Crystal  Symmetry  Case  Method  Remark  Result  measured
RhAg2F8  C2/m  -  r²SCAN  -  D(E) averaged from about 0.4 eV below to about 0.4 eV above EF 0.533 states/eV per atom; degree of spin polarisation around EF -35.98 %; maximum local spin moment 0.954 μ_B  -
RuIrCo3  Imm2  (010) surface, 7.1 Å film  BEEF-vdW  -  D(E) averaged from about 0.2 eV below to about 0.2 eV above EF 1.596 states/eV per atom; degree of spin polarisation around EF -19.24 %; maximum local spin moment 1.514 μ_B  -
LaTlInBiSe4  P2/m  -  rSCAN  -  me* 0.21 m₀  -
Hf5Se9Te  P3m1  Br_Se defect (site 1 of 9), 1 in every 27 substituted  PET-OMat-S (machine-learned potential)  doubtful: it includes the strain energy of another functional's geometry  substitutional energy -0.07 eV  -
Heusler PrAu2In  -  -  PET-OMat-S (machine-learned potential)  -  mean atomic volume 23.1 Å³ per atom  volume 21.95 Å³/atom (diffraction)
Ga4AlN2P3  R3m  -  PET-OMAD-S (machine-learned potential)  without LO-TO splitting  maximum zone-center phonon frequency (no LO-TO splitting) 680 cm⁻¹  -
MgBe2Te3(010) surface  Cc  film thickness 12.6 Å  HISS  -  valence band maximum below the vacuum level 6.06 eV  -
Rb3O4F  I4/mmm  -  SevenNet-l3i5 (machine-learned potential)  -  Voigt–Reuss–Hill shear modulus 10.77 GPa; VRH Young's modulus 27.27 GPa; stiffness matrix element C11 36.94 GPa; stiffness matrix element C12 16.84 GPa; stiffness matrix element C13 8.21 GPa; stiffness matrix element C33 35.59 GPa  -
Ti3Ru2Pt(101) surface  P4/mmm  film thickness 11.7 Å  HISS  -  calculated electronic band gap 0.00 eV  -
AuAgSn2(001) surface  P2_1/m  film thickness 14.1 Å  PBEsol  -  surface energy 0.54 J m-2  -
Sr8AsP5  I-4  neutral V_Sr defect (site 2 of 2), 28-atom simulation cell, with respect to the elemental phases  r²SCAN  -  formation energy 4.29 eV  -
In3Ga2P3Sb2  Cm  Al_Ga defect (next to 2 P and 2 Sb), 1 in every 6 substituted  revPBE0  -  calculated largest spacing between adjacent energy levels near the Fermi level 1.327 eV; calculated electronic gap between occupied and empty levels 1.327 eV  -
La2Rh3Zn  R-3m  neutral La_Rh defect, 24-atom simulation cell, with respect to the elemental phases  r²SCAN  -  formation energy 3.08 eV  -
NaCd4P3(11-20) surface  R-3m  film thickness 8.6 Å  r²SCAN  -  electron affinity χ 4.03 eV  -
Nb3Ir  Pm-3n  Mg_Ir defect, 1 in every 8 substituted  r²SCAN  -  unit cell dimension a 5.162 Å; average distance from the impurity site to the 12 nearest atoms 2.924 Å; change in cell volume per atom 0.724 %  -
Ni7PtAl4  Pm  -  PET-OMat-S (machine-learned potential)  -  E_f -0.56 eV atom⁻¹  -